First-principles data

Compound, Symmetry, observed, Method, Volume [Å³ per atom]
BaPbMgBr6, P-31c, -, r2SCAN+rVV10, 35.1
FePt8Zn2, "C2/m, monoclinic", -, r²SCAN, 14.7
La8CuZn2, "C2/m, monoclinic", -, r²SCAN, 30.4
C4H9NO2, "C2/c, monoclinic", "volume 8.46 Å³/atom (150 K, diffraction)", r2SCAN+rVV10, 8.0
Ba(BF4)3, "P63/m, hexagonal", -, r²SCAN, 15.4
FeNi6Zn, P4/mmm, -, r²SCAN, 10.9
Er2HfS5, Pnma, -, r²SCAN, 19.8
Pd5In, "P-62m, hexagonal", -, r²SCAN, 15.6
Ba7EuIr2O12, R32, -, r²SCAN, 17.0
Ba3(BO3)Br3, P-1, -, r2SCAN+rVV10, 24.3
Y4GeAsTe2, "P2/m, monoclinic", -, r2SCAN+rVV10, 27.0
MnCo2NiGa4, "R-3m, rhombohedral", -, r²SCAN, 12.4
Ca6PdGe2, "P-62m, hexagonal", -, r²SCAN, 27.7
KPdF5, "C2/c, monoclinic", -, r²SCAN, 17.7
Rb3Hg2MnCl9, "P-3m1, trigonal", -, r2SCAN+U+rVV10, 27.7
MgMnPt6, "P4/mmm, tetragonal", -, r²SCAN, 15.0